DFT results

When C (Fd-3m) is measured, the volume is 5.67 Å³/atom (313 K, diffraction). Within DFT (PBEsol), C (Fd-3m) is found to have a volume of 5.6 A^3/atom.
Within PET-OMat-S (machine-learned potential), RbIBr₂ (C2/m) is found to have a volume of 41.3 A^3/atom.